Calculated properties

We ran r²SCAN+D3(BJ) on a neutral Nb vacancy in NbS₄W (P-6m2) (24-atom host supercell, chemical potentials taken from the elemental phases) (remark: doubtful: it includes the strain energy of another functional's geometry) and found that its formation energy is 5.9 eV.
We ran GGA-PBEsol on a (110)-oriented surface of ordered TiGa₀.₅Al₀.₅ (Pmmm) (4.6 Å slab) and found that its density of states within about 0.2 eV of the Fermi level is 1.592 states/eV per atom.
When the (001) surface of TiSi2O6 (C2/c) (10.1 Å film) is calculated with GGA-PBE, the mean distance to the nearest neighbour is 1.655 Å, the distance between the film's outermost nuclei is 10.28 Å and the shortest distance between two atoms is 1.561 Å.
When Si2N2O (Cmc21) is calculated with GGA-PBE, the volume is 12 Å³ per atom. When it is measured, the volume is 11.76 Å³/atom (diffraction).